First-principles data

When the (001) surface of karrooite (MgTi2O5) [Cmcm] (10.1 Å film) is calculated with PBEsol, the ionization potential is 6.28 eV.

We ran PBE on the (100) surface of TiSnO4 [I-4m2] (3.8 Å film) (remark: doubtful: it includes the strain energy of another functional's geometry) and found that its surface formation energy is 0.63 J m⁻².

We ran WC on the (001) surface of Fe [Fm-3m] (7.3 Å film) and found that its magnetization M is 1.52 μB/atom.

We ran SCAN on a neutral O vacancy (next to 1 Mg and 2 Si) in MgSiO3 [C2/m] (30-atom cell, from the pure elements) (remark: doubtful: it includes the strain energy of another functional's geometry) and found that its formation energy is 7.12 eV.

We ran PBE+D3(BJ) on a 2D sheet of PbO-type FeTe (4-layer slab) and found that its E_vac − EF is 4.29 eV. In the lab, FeTe (P4/nmm) shows a work function of 4.43 eV (film, 10 layers, (001) face, UPS).

We ran PBEsol on a (11-20)-oriented B1 In1 N1 Sb1 surface [R3m, No. 160] (5.4 Å thick film) and found that its E_vac − EF is 4.53 eV.

When a (11-20)-oriented Hf1 N2 Zr1 surface [P-6m2, No. 187] (7.9 Å thick film) is calculated with PBE, the density of states within about 0.2 eV of the Fermi energy is 0.537 states/eV per atom.

When a 2D sheet of Br4 Cd1 Cl2 Ge1 is calculated with r2SCAN (remark: doubtful), the hole effective mass (harmonic mean over directions) is 2.125 m₀.